Simulation summary

With PBEsol, we obtain for L21 MnFe2Al (remark: not the ground state) a total magnetic moment per atom of 0.51 μB per atom. When MnFe2Al (Fm-3m) is measured, the saturation moment per atom is 0.395 μB (L2_1).

Calculations on ordered Zr0.5Ti0.5O2 (space group I41/amd) with PBEsol yield an average volume per atom of 12.2 Å³/atom.

Calculations on titanium monosilicide (space group Cmmm) (-1% uniaxial strain along [001]) with PBE yield a calculated energy band gap of 0.00 eV. Experimentally, unstrained TiSi (Pnma) has a band gap of 0 eV (metallic, no gap).

Calculations on MoSSe (space group P63mc) (+0.8% biaxial strain in the (0001) plane) with rev-vdW-DF2 yield an average volume per atom of 19.7 Å³/atom.

Calculations on LiCdPdSn (space group F-43m) with PBEsol yield a wavenumber of the lowest-lying optical phonon at the Brillouin zone centre (negative if imaginary) of 121.9 cm-1.

With r2SCAN, we obtain for hcp scandium (space group P63/mmc) (+2.25% biaxial strain in the (10-10) plane, other dimensions held) (remark: without LO-TO splitting) a maximum zone-center phonon frequency (no LO-TO splitting) of 216 cm-1. Experimentally, unstrained Sc (P63/mmc) has a highest zone-centre phonon of 230.5 cm⁻¹ (inelastic neutron scattering).

With PBE+D3(BJ), we obtain for LuNaH2F2 (space group R3m) (remark: doubtful) an average electron effective mass of 6.79 m_0.

Calculations on ordered Hf0.25Zr0.5Ti0.25S2 (space group Amm2) with optB86b-vdW+U yield a calculated energy band gap of 1.23 eV.

Calculations on LiFeS2 (space group P-3m1) (+1.8% shear strain between [0001] and [1-100]) with MACE-MPA-0 (machine-learned potential) yield a strain energy of 0.480 meV/atom and a shear stress of 0.587 GPa.

With PBE, we obtain for Ru3NiCuAl3 (space group Amm2) (+0.5% biaxial strain in the (001) plane) a DOS within ~0.2 eV of E_F of 0.941 states/eV per atom, a strain energy of 0.709 meV/atom and an average in-plane stress (tensile positive) of 1.759 GPa.

With r2SCAN, we obtain for ordered Mg0.25Cd0.25Zn0.5O (space group P1) a formation enthalpy of -1.81 eV atom⁻¹.

Calculations on ordered Si0.5Ge0.5 (space group P3m1) (-1% uniaxial strain along [0001]) with r2SCAN yield a strain energy of 1.223 meV/atom and a uniaxial stress σ (positive in tension) of -1.760 GPa.

With HSE06@PBE, we obtain for Mg2ZnO3 (space group P-3m1) (+3% uniaxial strain along [0001]) a calculated minimum direct energy gap of 4.536 eV.

With PBE, we obtain for Tl3AsSe2S (space group Cm) (+1.6% uniaxial strain along [001], other dimensions held) an average electron effective mass of 0.36 m_0.

With PET-OMAD-S (machine-learned potential), we obtain for tetragonal strontium carbide (space group I4/mmm) an average volume per atom of 18.4 Å³/atom. As measured, it has a volume of 19.09 Å³/atom (diffraction).

With WC, we obtain for Na4AgInH8 (space group Cmmm) (remark: doubtful: it relaxed to a cell whose proportions differ from the given one's by over 8%) an average volume per atom of 14.1 Å³/atom.